Simulation summary

MgAg2GeSSe3 (Cm) | DFT-r2SCAN | CBM effective mass: 0.15 m₀
orthorhombic Cs2Rb2Br3I (#65) | WC | CBM effective mass: 0.37 m₀
tetragonal indium monoselenide (#140) | PET-OMAD-S (machine-learned potential) | V/N: 26 Å^3/atom
Ag2CdHfSe2Te2 (Fmm2) | DD-PBE0 | calculated direct gap Eg,dir: 1.685 eV
L21 HfCu2Al | DFT-HSE06 | density of states N(E) averaged over approximately EF ± 0.2 eV: 0.244 states/eV per atom | average electron speed at the Fermi level: 9.415 10⁵ m/s
hexagonal La-Ni-Al compound LaNi2Al3 (#191) | MACE-MPA-0 (machine-learned potential) | lowest optical phonon frequency at Γ (imaginary shown as negative): 96.17 cm⁻¹
corundum V2O3 (R-3c), +2% biaxial strain in the (11-20) plane | DFT-PBEsol | V/N: 10 Å^3/atom; vs experiment: unstrained V2O3 (R-3c): volume = 9.88 Å³/atom (diffraction)
tetragonal ordered ZnS0.25Se0.75 (#115) | DFT-r2SCAN | ΔHf: -0.9 eV atom⁻¹
Ni2In-type CaF2 (P63/mmc) | DFT-PBEsol | calculated direct gap Eg,dir: 6.022 eV; vs experiment: CaF2 (Fm-3m): smallest direct gap = 12.1 eV (far-UV reflectance)
Ga3AlP2Sb2 (P3m1) | DFT-HSE06 | density of states N(E) averaged over approximately EF ± 0.2 eV: 0.016 states/eV per atom
orthorhombic Cu2SiSe3 (#36) | PET-OMat-S (machine-learned potential) | bulk elastic modulus: 65 GPa
Cs2SiH6 (Fm-3m) | DFT (LDA) | total (electronic + ionic) dielectric constant: 6
tetragonal W-Rh compound W4Rh (#87), constrained to the W4Ag lattice | DFT-r2SCAN | ρ0λ along c: 7.096 10⁻¹⁶ Ω m²
YLuNb2O8 (I-4) | DFT-PBEsol | hole conductivity effective mass (directional harmonic mean): 1.922 m₀ | Γ-point frequency of the computational cell's topmost phonon branch: 784.2 cm⁻¹
27R-silicon carbide, +1.5% [1-100] uniaxial strain | MEAM (force field) | energy relative to the unstrained structure: 2.618 meV per atom | uniaxial stress (tension positive): 5.430 GPa
Ta3AlC2 (P63/mmc), at 16 GPa | PET-MAD-S 1.6 (machine-learned potential) (remark: without LO-TO splitting) | ω_max(Γ): 713 cm⁻¹
BN (F-43m), +2% uniaxial strain along [001] | ωB97X | calculated energy gap: 11.0 eV; vs experiment: unstrained BN (cubic, F-43m): band gap = 6.4 eV
wurtzite-derived Zn3MoN4 | r2SCAN+SOC | calculated energy gap: 2.5 eV
tetragonal Ta-Ni-Al compound TaNiAl2 (#123) | DFT-PBEsol | elastic-constant Debye temperature TD: 435.2 K
tetragonal Ni-Au-Cd compound Ni2AuCd (#123), +0.5% [100] uniaxial strain | DFT-PBEsol | V/N: 14 Å^3/atom
trigonal Mo3STe5 (#156) | rVV10 | lowest optical phonon frequency at Γ (imaginary shown as negative): 12.02 cm⁻¹
MgCaO2 (Pmmn), on the lattice of MgCdO2 | DFT-r2SCAN | calculated direct gap Eg,dir: 4.934 eV
orthorhombic Ta2NbSi (tantalum niobium silicide) (#40) | DFT-HSE06 | V/N: 17 Å^3/atom
cubic Sn6SiO8 (#216), shear strain of +1.12% between the [110] and [001] directions | r2SCAN+D3(BJ)-ATM (remark: doubtful: the cells may differ in a second way, such as a distortion that only some of them made, so their differences needn't come from the stated change) | long-wavelength refractive index n∞ averaged over polarisation directions: 2.221
Pb5Se4Te (R-3m), +2% biaxial strain in the (0001) plane, other dimensions held | DFT-PBEsol | energy relative to the unstrained structure: 8.048 meV per atom | average in-plane stress (tensile positive): 2.106 GPa
rhombohedral GaAl3P2Sb2 (#160) | PET-MAD-S 1.6 (machine-learned potential) | bulk elastic modulus: 61 GPa
hexagonal La2O3 (P-3m1), +3% uniaxial strain along [11-20] | DFT-PBEsol | energy relative to the unstrained structure: 4.005 meV per atom | uniaxial stress (tension positive): 2.701 GPa
tetragonal Cs2PdH4 (cesium palladium hydride) (#136), +1.2% [001] uniaxial strain | PET-OMAD-S (machine-learned potential) | energy relative to the unstrained structure: 0.204 meV per atom | uniaxial stress (tension positive): 0.211 GPa
Ti3WAl4 (C2/m) | DFT (LDA) | V/N: 15 Å^3/atom
trigonal ordered GaTe0.25S0.75 (#156), ε_biax = -2.25% in the (0001) plane, all other strains zero | rVV10 | energy relative to the unstrained structure: 9.484 meV per atom | average in-plane stress (tensile positive): -2.885 GPa
orthorhombic Ca2Y2AgAuTe6 (#38), ε_biax = +2% in the (001) plane, all other strains zero | DFT-PBEsol | calculated direct gap Eg,dir: 0.806 eV
ScAl2Si2 (P-3m1) | DFT-r2SCAN | V/N: 18 Å^3/atom